formula; symmetry; case; experimental value; functional; calculated band gap [eV]
ZrP2O6H2; P-3m1; +1.6% biaxial strain in the (0001) plane, other dimensions held; -; HLE17; 4.49
CuNbO3; C2/m; -; band gap 1.89 eV (powder, diffuse reflectance); DD-r²SCANH; 2.55
cesium gallium telluride (CsGaTe₂); Ama2, orthorhombic; +2.25% shear deformation between [100] and [001]; -; MN12-SX; 1.96
calcium cadmium telluride (Ca₂CdTe₃); Immm, orthorhombic; -; -; RS-DDH; 1.67